DFT results

formula, system, functional, average volume per atom [A^3/atom], measured
zinc-blende gallium nitride, at 12 gigapascals, DFT (PBEsol), 11, GaN (P63mc) at ambient pressure: volume = 11.52 Å³/atom (diffraction)